First-principles data

HSE12 gives MgSSeZn (space group Pmm2, No. 25) (under biaxial strain of -1% in the (001) plane) a volume of 22.6 Å³ per atom. DFT (PBEsol) predicts that InTaZr2 (space group P4/mmm, No. 123) has a volume of 20.6 Å³ per atom. DFT (PBEsol) predicts that O8Sc3Y (space group Cm, No. 8) (under biaxial strain of +1.6% in the (010) plane) has a volume of 11.1 Å³ per atom. PBEsol+D3(BJ) gives zinc-blende CdSe (space group F-43m) a volume of 27.2 Å³ per atom. Experiment gives CdSe (P63mc) a volume of 28.05 Å³/atom (diffraction).